DFT results

Ga₃PAs₂(010) surface [Cc, no. 9], thickness t = 5.9 Å by HSE06 hybrid DFT -> theoretical energy band gap 0.9 eV
TiSi2-type RuAl₂ by HSE03 -> theoretical energy band gap 0.4 eV [experiment: band gap = 0.3 eV (polycrystal, 95% dense, Arrhenius fit of resistivity above 500 K)]
ZrNiBi(110) surface [F4̄3m, no. 216], thickness t = 4.4 Å by DFT (PBEsol) -> theoretical energy band gap 0.0 eV
Sc₅RuPd₄(110) surface [P4/mmm, no. 123], thickness t = 4.6 Å by HSE03 -> theoretical energy band gap 0.0 eV